When HfO6V2 (C2/m) is calculated with HSE06, the largest spin moment on one atom is 0.790 μB.
When V2Ni9Ga (P4/mmm) is calculated with r2SCAN (remark: doubtful), the largest spin moment on one atom is 0.477 μB.
We ran r2SCAN on a neutral Rb vacancy in RbCuCl3 (I4/mmm) (40-atom cell) (remark: doubtful) and found that its largest spin moment on one atom is 0.294 μB.
We ran r²SCAN+D3(BJ)-ATM on a neutral native lutetium interstitial in F3Lu (Pm-3m) (32-atom cell) (remark: doubtful: the result may have an error that comes from the set-up or the analysis) and found that its largest spin moment on one atom is 0.118 μB.
When C4CoHgN4S4 (I-4) is calculated with r2SCAN, the largest spin moment on one atom is 2.488 μB.
When a film, in (11-20) orientation, of BaF6Ni (about 11 Å thick, with Cl for the outermost F) is calculated with HSE12 (remark: doubtful: the run may have ended in a false, metastable or unconverged electronic or spin state), the largest spin moment on one atom is 0.838 μB.
In experiments on F3Fe (Fd-3m), the ordered moment is 3.32 μB (for Fe, by neutron scattering). We ran PBEsol+SOC on F3Fe (I41/amd) and found that its largest spin moment on one atom is 4.062 μB and its largest orbital moment on one atom, in size is 0.017 μB.
When Cl2H8MnN4 (C2/m) is calculated with rSCAN, the largest spin moment on one atom is 4.529 μB.
Experiment gives Fe3Ge (Pm-3m) an ordered moment of 2.2 μB (for Fe, magnetization and Mossbauer spectroscopy). When D03 Fe3Ge is calculated with MS2, the largest spin moment on one atom is 2.427 μB.
When AgCo2F8Ga (Cmmm) is calculated with r²SCAN+rVV10 (remark: not the ground state), the largest spin moment on one atom is 2.681 μB.
We ran MS-PBEl on AlCrS4Zn (Imma) and found that its largest spin moment on one atom is 2.950 μB.
When Na substituting for Ta in Ba2LaTaO6 (R-3) (1 in 4) is calculated with PBEsol, the largest spin moment on one atom is 0.439 μB.
When lithium substituting for copper in AuCuF5 (C2/c) (1 in 4) is calculated with rVV10, the largest spin moment on one atom is 0.607 μB.
We ran BEEF-vdW on CaF6NiRb2 (Fm-3m) and found that its largest spin moment on one atom is 1.703 μB.
We ran rVV10 on gallium substituting for tin (3-fold site) in O4Sn3 (P21/c) (1 in 12) (remark: doubtful: differences from other cells or methods may come from unequal k-meshes, smearings or other settings) and found that its largest spin moment on one atom is 0.088 μB.
When the (10-10) surface of LiOsF6 (R-3) (4.6 Å film) is calculated with mBEEF, the largest spin moment on one atom is 2.255 μB.
We ran DD-RSH-CAM on BaSrZrMnO6 (F-43m) (remark: not the ground state) and found that its largest spin moment on one atom is 3.200 μB.
When a neutral vacancy on the aluminum sublattice (14-fold site) in Al4Co3Mn (P4/mmm) (32-atom cell) is calculated with r2SCAN (remark: doubtful), the largest spin moment on one atom is 3.051 μB.
When Bi substituting for Ge in YAlGeO5 (Pbam) (1 in 4) is calculated with r²SCAN+D3(BJ)-ATM, the largest spin moment on one atom is 0.188 μB.
We ran r²SCAN+rVV10 on an Ag2CrF8Ga(0 1 0) slab (Cmmm) (7.6 Å film) and found that its largest spin moment on one atom is 2.534 μB.
When MnNiO8S2 (P-3m1) is calculated with LDA+U, the largest spin moment on one atom is 4.714 μB.
We ran BEEF-vdW on a neutral vacancy on the strontium sublattice (site 1 of 2) in AlMoO8Sr4 (Cmmm) (28-atom cell) (remark: doubtful: differences from other cells or methods may come from unequal k-meshes, smearings or other settings) and found that its largest spin moment on one atom is 0.000 μB.
We ran HSE06 on FeLiO6PbSn (R3) (remark: doubtful: the run may have ended in a false, metastable or unconverged electronic or spin state) and found that its largest spin moment on one atom is 1.811 μB.
When Lu2MnSe4 (I41/amd) is calculated with optPBE-vdW, the largest spin moment on one atom is 4.216 μB.